1. Rb2TcF6 (space group P-3m1), element: Tc: r²SCAN+U+V average linear-response Hubbard U (r2SCAN) 2.95 eV, mean linear-response V (metal–ligand, r2SCAN) 1.79 eV
2. CsBaSb (space group Pnma): DFT (r2SCAN) mass density 4.46 g/cm^3, E_hull (compound itself excluded from the hull) -52 meV atom⁻¹, energy of cohesion 2.77 eV per atom
3. Lu3CuSiS7 (space group P63): DFT (PBEsol) mass density 6.28 g/cm^3
4. CuBS2 (space group I-42d), compare: elements: RPBE V_RPBE 14.68 Å3/atom, E_form (GGA-RPBE) -0.269 eV per atom
5. RbFeBeAs2 (space group P42/mmc): r²SCAN linear response, Monte Carlo T_N (linear response) 870 K
6. LiHfIrSn (space group F-43m): DFT (r2SCAN) net spin moment 0.00 μB/atom
7. Rb3IO5 (space group Cmcm): hybrid DFT (HSE06) net spin moment 0.00 μB/atom
8. NaYCu2O4 (space group P4/mmm): DFT (r2SCAN) mass density 5.47 g/cm^3, E_hull (compound itself excluded from the hull) 21 meV atom⁻¹, energy of cohesion 4.93 eV per atom
9. Ta4Fe5Si3 (space group Amm2), nonmagnetic calculation: DFT (PBE) mass density 11.57 g/cm^3, energy of cohesion 6.36 eV per atom, density of states at the Fermi level 1.69 per eV per atom
10. Ag2TeS3 (space group Cc): DFT (r2SCAN) atomic volume 23.7 Å3/atom [measured: volume 22.90 Å³/atom (diffraction)]
11. Nb2ReRu (space group Fm-3m): DFT (PBE) shear elastic modulus 96.1 GPa, tensile modulus 256 GPa
12. TmIr2B2 (space group Fddd): DFT (PBE) (remark: 4f levels left out) calculated energy gap 0.00 eV
13. Cs2MgPuO6 (space group I4/mmm): DFT (r2SCAN) atomic volume 17.4 Å3/atom
14. Ba3Si2B6O16 (space group P-1): DD-r²SCANH with spin-orbit coupling DD-r²SCANH direct–fundamental gap difference Eg,dir − Eg 0.16 eV
15. YbCoH3 (space group Pm-3m): DFT (r2SCAN) net spin moment 0.00 μB/atom
16. Cs2K2Ti3F13 (space group P4/mmm): r²SCAN+U mass density 3.37 g/cm^3, E_hull (compound itself excluded from the hull) 96 meV atom⁻¹